1. mercury zinc selenide (HgZnSe2) [P3m1, No. 156], +2% uniaxial deformation along [0001]: HSE06+D3(BJ) calculated smallest direct gap 0.712 eV
2. scandium indium nitride (ScIn2N3) [Cmc21, No. 36], uniaxial strain ∥ [001]: +1%, transverse dimensions constant: r2SCAN mean distance to the nearest neighbour 2.129 Å, shortest distance from In to its first shell of neighbours 2.170 Å, longest distance from In to its first shell of neighbours 2.187 Å
3. Ni2Cu3 [C2/m], -2% biaxial strain in the (001) plane: PBE lattice constant a 7.807 Å, lattice constant b 3.523 Å, lattice constant c 5.605 Å, density 9.057 g/cm³, mean distance to the nearest neighbour 2.475 Å, shortest distance from Cu to its first shell of neighbours 2.481 Å
4. ScZnGaO4 [R3m]: MACE-MPA-0 (machine-learned potential) volume 12 Å³ per atom
5. magnesium tin oxide (MgSnO2) [P4mm, No. 99]: PBE+D3(BJ) formation energy -1.8 eV per atom
6. rutile germanium oxide, at 3 gigapascals: LDA calculated smallest direct gap 1.648 eV; vs observed: GeO2 (rutile, P42/mnm) at ambient pressure: band gap = 4.68 eV
7. Ge2Sn [P3m1], -1.5% biaxial strain in the (0001) plane: PBE volume 27 Å³ per atom
8. GeSi3O8 [P-4m2]: revPBE+D3 calculated smallest direct gap 5.203 eV
9. Mn-Zn-Al compound Mn2ZnAl [P4/mmm, No. 123]: LDA density of states within about 0.2 eV of the Fermi level 0.745 states/eV per atom, mean Fermi velocity 3.525 10⁵ m/s, spin polarisation near the Fermi level -36.16 %, largest spin moment on one atom 2.344 μB
10. barium strontium zirconium oxide (Ba3SrZr2O8) [Amm2, No. 38]: mBJ (remark: doubtful) hole mass (harmonic mean over directions) 2.056 m_e
11. barium tin zirconium oxide (BaSnZr2O6) [Pmm2, No. 25], +1% equibiaxial strain in (001), other strain components zero: PBEsol energy relative to the unstrained cell 2.862 meV/atom, mean in-plane stress, positive in tension 3.087 GPa
12. Y-V-Co-Au compound YVCoAu [Amm2, No. 38]: PBEsol density of states within about 0.2 eV of the Fermi level 0.708 states/eV per atom, mean Fermi velocity 2.298 10⁵ m/s
13. D022 niobium trialuminide, uniaxial strain ∥ [001]: +3.6%, transverse dimensions constant: PW91 density of states within about 0.2 eV of the Fermi level 0.150 states/eV per atom, energy relative to the unstrained cell 16.21 meV/atom, uniaxial stress, positive in tension 8.649 GPa
14. Cu3TeS3Cl [R3m], +2% biaxial strain in the (0001) plane: PBEsol lattice constant a 7.425 Å, lattice constant c 9.992 Å, density 4.698 g/cm³, mean distance to the nearest neighbour 2.305 Å, shortest distance from Cl to its first shell of neighbours 2.446 Å, longest distance from Cl to its first shell of neighbours 2.446 Å; vs observed: unstrained Cu3TeS3Cl (R3m): a = 7.361, c = 10.401 Å (293 K, diffraction)
15. Ga4Al2N5As [P3m1]: PBE calculated band gap 0.0 eV
16. tin germanide (Sn5Ge7) [C2, No. 5], +3% (010) biaxial strain: MACE-MPA-0 (machine-learned potential) volume 26 Å³ per atom
17. Hf2Zr4CB5 [P3m1, No. 156]: SevenNet-0 (machine-learned potential) elastic constant C44 130.2 GPa, Poisson's ratio (Hill average) 0.269, longitudinal speed of sound in a polycrystal 6.074 km/s, transverse speed of sound in a polycrystal 3.413 km/s, elastic Debye temperature 466.8 K
18. 3C-carborundum, -0.5% uniaxial deformation along [001]: SCAN (remark: doubtful: the result may have an error that comes from the set-up or the analysis) electron effective mass 0.29 electron masses; vs observed: unstrained SiC (zincblende, F-43m): electron mass = 0.31 m_e
19. In2AlN3 [P-3m1]: PET-OMat-S (machine-learned potential) shear modulus (Hill average) 104.7 GPa, Young's modulus (Hill average) 262.7 GPa, elastic constant C11 326.9 GPa, elastic constant C12 125.8 GPa, elastic constant C13 75.35 GPa, elastic constant C33 398.2 GPa
20. barium calcium titanium oxide (BaCaTi2O6) [Amm2, No. 38], +1% (001) biaxial strain: PET-OMAD-S (machine-learned potential) volume 12 Å³ per atom
21. Au [Fm-3m]: PBEsol volume 17 Å³ per atom; vs observed: volume = 16.88 Å³/atom (293 K, diffraction)
22. BaAl4 [I4/mmm]: r2SCAN volume 24 Å³ per atom
23. hafnium titanium tungsten nitride (HfTi2W3N6) [P3m1, No. 156], +2% (0001) biaxial strain: PBEsol density of states within about 0.4 eV of the Fermi level 0.398 states/eV per atom, energy relative to the unstrained cell 15.17 meV/atom, mean in-plane stress, positive in tension 11.89 GPa
24. lead magnesium sulfide (Pb2MgS3) [P-3m1, No. 164]: PET-MAD-S 1.6 (machine-learned potential) volume 24 Å³ per atom
25. ZrTiSi2 [Pmmm]: PBEsol lattice constant a 3.763 Å, lattice constant b 3.862 Å, lattice constant c 4.354 Å, density 5.125 g/cm³, mean distance to the nearest neighbour 2.696 Å, shortest distance from Zr to its first shell of neighbours 2.696 Å
26. zirconium platinum selenide (ZrPtSe4) [P-3m1, No. 164]: GFN1-xTB (tight binding) (remark: doubtful: it relaxed to a cell whose proportions differ from the given one's by over 8%) density of states within about 0.2 eV of the Fermi level 0.382 states/eV per atom, elastic constant C11 108.0 GPa, elastic constant C12 45.93 GPa, elastic constant C13 40.30 GPa, elastic constant C33 72.59 GPa, elastic constant C44 -11.40 GPa
27. GaIn5N6 [P3m1], +3% biaxial strain in the (11-20) plane: PBE strain normal to the (11-20) plane -2.168 %
28. magnesium ruthenium phosphide (MgRuP2) [R3m, No. 160], at 4 gigapascals: PW91 density of states within about 0.2 eV of the Fermi level 0.829 states/eV per atom, mean Fermi velocity 3.504 10⁵ m/s
29. Ru2CoAl3 [P-3m1]: PBE volume 13 Å³ per atom
30. zirconium tantalum silicide (ZrTaSi2) [R-3m, No. 166]: PBE formation energy -0.4 eV per atom
31. VNbSe2S2 [P3m1, No. 156]: rev-vdW-DF2 volume 19 Å³ per atom
32. indium gallium aluminum nitride (In2GaAlN4) [Cm, No. 8], uniaxial strain ∥ [100]: +2%, transverse dimensions constant: PBE calculated band gap 0.6 eV